Computed values

As measured, Cs2ZnCl4 (Pnma) has a formation enthalpy of -1340.5 kJ/mol (298.2 K, solution calorimetry). r2SCAN+rVV10 predicts that Cs2ZnCl4 (Pnma) has an energy of formation of -2.0 eV/atom.

r2SCAN+U gives CdCr2(P2O7)2 (P-1) an energy of formation of -2.4 eV/atom.

r2SCAN meta-GGA gives La2GaSn8 intermetallic (P4/mmm) an energy of formation of -0.3 eV/atom.

r2SCAN meta-GGA gives Ca2VPt7P3 (I-4m2) an energy of formation of -0.9 eV/atom.

r2SCAN+U predicts that cerium bismuth oxide (Ce3BiO4) (P4/mmm) has an energy of formation of -3.3 eV/atom.

r2SCAN+rVV10 gives rubidium cadmium neptunium telluride (RbCdNpTe3) (P2_1/m) an energy of formation of -1.1 eV/atom.

r2SCAN+rVV10 predicts that Gd[B(OH)4](SO4)·2H2O (P2_1/m) has an energy of formation of -1.7 eV/atom.

r2SCAN meta-GGA predicts that Sr3Ga11 intermetallic (Immm) has an energy of formation of -0.4 eV/atom.

r2SCAN meta-GGA gives YMnRu intermetallic (Imma) an energy of formation of -0.3 eV/atom.

r2SCAN+rVV10 predicts that CsSrAsS4 (P21/m) has an energy of formation of -1.2 eV/atom.

r2SCAN+rVV10 predicts that C6H14Cl5MoN2O2 (P-1) has an energy of formation of -0.5 eV/atom.

r2SCAN meta-GGA predicts that cobalt nickel phosphide (Co3NiP4) (Pm) has an energy of formation of -0.5 eV/atom.

r2SCAN meta-GGA predicts that Pd3Ga2Al8 (Cmmm) has an energy of formation of -0.4 eV/atom.

Experimentally, Li2CuO2 (Immm) has a formation enthalpy of -780.6 kJ/mol, or -1.618 eV/atom (powder, 298 K, HCl solution calorimetry at room temperature). r2SCAN+U gives lithium cuprate (Immm) an energy of formation of -1.6 eV/atom.

r2SCAN+rVV10 gives La4IrPS2 (P2/m) an energy of formation of -1.8 eV/atom.

r2SCAN meta-GGA predicts that cerium palladium silicide (Ce2Pd3Si3) (Pmmn) has an energy of formation of -0.9 eV/atom.

r2SCAN meta-GGA gives Sc4RuCu2In (R-3m) an energy of formation of -0.4 eV/atom.

r2SCAN meta-GGA gives ordered SrGa1.5Al0.5 (P-6m2) an energy of formation of -0.5 eV/atom.

r2SCAN meta-GGA predicts that Pb2Pd(SeO3)2Cl2 (P2_1/c) has an energy of formation of -1.0 eV/atom.

r2SCAN meta-GGA predicts that Pd2Zn5 intermetallic (C2/c) has an energy of formation of -0.4 eV/atom.

r2SCAN meta-GGA gives rubidium plutonium tantalum oxide (Rb2PuTa3O12) (R-3m) an energy of formation of -2.8 eV/atom.

r2SCAN meta-GGA predicts that RuP3O9 (P2_1/c) has an energy of formation of -2.0 eV/atom.

r2SCAN meta-GGA predicts that La4RhSi (C2/c) has an energy of formation of -0.6 eV/atom.

r2SCAN meta-GGA gives rubidium uranium neptunium oxide (Rb3U2NpO9) (P-3m1) an energy of formation of -3.1 eV/atom.